AlYO3 (P3m1) was studied in GGA-PBE, where its hole eff. mass (directional harmonic avg.) equals 1.307 m₀.
Within GGA-PBE, CsLiCrO4 (F-43m) ((111) plane strained biaxially by +1.5%) is found to have a softest optical mode frequency at q = 0 (negative if unstable) of -27.29 cm^-1.
SiHfS4 (Cmmm) was studied in GGA-PBEsol, where its mean atomic volume equals 19.3 Å3/atom.
BaSnCl4 (R-3m) was studied in HSE, where its theoretical band-gap energy equals 4.67 eV.
Within PBEsol+SOC, MoTi2Al6 (C222) is found to have an average DOS within approximately ±0.2 eV of the Fermi level of 0.934 states/eV per atom.
ordered OsGe0.25Si0.75 (R3) was studied in GGA-PBE, where its hole eff. mass (directional harmonic avg.) equals 1.050 m₀.
Sn2GeC (P-4m2) was studied in GGA-PBEsol, where its mean atomic volume equals 21.6 Å3/atom.
ordered Si0.5Sn0.5 (R3m) was studied in GGA-PBEsol, where its formation energy from the elements equals 0.15 eV atom⁻¹.
PbF2 (Fm-3m) ((111) plane strained biaxially by -3%) was studied in GGA-PBEsol, where its theoretical band-gap energy equals 4.28 eV. Measurements on unstrained PbF2 (cubic, Fm-3m) find a band gap of 5.0 eV.
HfGeSi2O8 (P3m1) was studied in GGA-PBEsol, where its hole eff. mass (directional harmonic avg.) equals 1.737 m₀.
SnC (P63mc) was studied in GGA-PBEsol, where its formation energy from the elements equals 0.75 eV atom⁻¹.
Within GGA-PBE, YIn2AlO6 (R3) (remark: doubtful: it includes the strain energy of another functional's geometry) is found to have a formation energy from the elements of -2.30 eV atom⁻¹.
MoSeTe (P-6m2) (+3.6% equibiaxial strain in (0001), other strain components zero) was studied in rev-vdW-DF2, where its softest optical mode frequency at q = 0 (negative if unstable) equals 20.06 cm^-1.
TiMg (R-3m) was studied in DFT-LDA (remark: doubtful), where its average DOS within approximately ±0.2 eV of the Fermi level equals 0.694 states/eV per atom.
Pt2Ga (P-62m) was studied in rSCAN, where its mean atomic volume equals 14.9 Å3/atom. Experiment gives Pt2Ga (Pmma) a volume of 14.74 Å³/atom (diffraction).
Pb3Ge2Sn (P3m1) was studied in r²SCAN, where its average DOS within approximately ±0.2 eV of the Fermi level equals 0.174 states/eV per atom.
Within GGA-PBEsol, cuprite-type Ag2O ((110) plane strained biaxially by -1.6%) is found to have a softest optical mode frequency at q = 0 (negative if unstable) of 42.95 cm^-1.
A 2D slab of GeCrTe3 (in-plane ε_xx = ε_yy = +2%) was studied in r²SCAN, where its ionisation energy equals 5.45 eV.
ordered RuGe0.25Si0.75 (R3) ((0001) plane strained biaxially by +2%) was studied in GW (G0W0@PBE) (remark: doubtful: the step to a band edge, which was taken from another method's bands, may not hold here), where its theoretical direct band gap equals 0.359 eV.
Bi2MnAlO6 (P4/mmm) (at a pressure of 8 GPa) was studied in GGA-PBE, where its average DOS within approximately ±0.2 eV of the Fermi level equals 0.187 states/eV per atom, its spin polarization near the Fermi level equals -16.00 % and its largest single-site spin moment (m_max) equals 2.875 Bohr magnetons.
MgS (P63mc) (-0.5% uniaxial strain along [1-100]) was studied in GGA-PBE, where its cell length a equals 4.020 Å, its unit-cell parameter c equals 19.67 Å, its mass per unit volume equals 2.033 g/cc, its nearest-neighbor distance averaged over all atoms equals 2.461 Å, its minimum distance from S to its nearest neighbors equals 2.459 Å and its maximum first-shell bond length around sulfur equals 2.469 Å. Experimentally, unstrained MgS (cubic, Fm-3m) has a density of 2.68 g/cm³ (298 K).
Within DFT-LDA, Fe4C (Pm-3m) (AFM stacking of FM (111) layers) (remark: doubtful) is found to have an average DOS within approximately ±0.4 eV of the Fermi level of 1.380 states/eV per atom.
gamma-TiAl (P4/mmm) was studied in GGA-PBE, where its mean atomic volume equals 16.2 Å3/atom.
MnNiB2P2 (Pm) (+2.4% biaxial strain in the (010) plane) was studied in GGA-PBEsol, where its magnetic moment equals 0.30 μB per atom.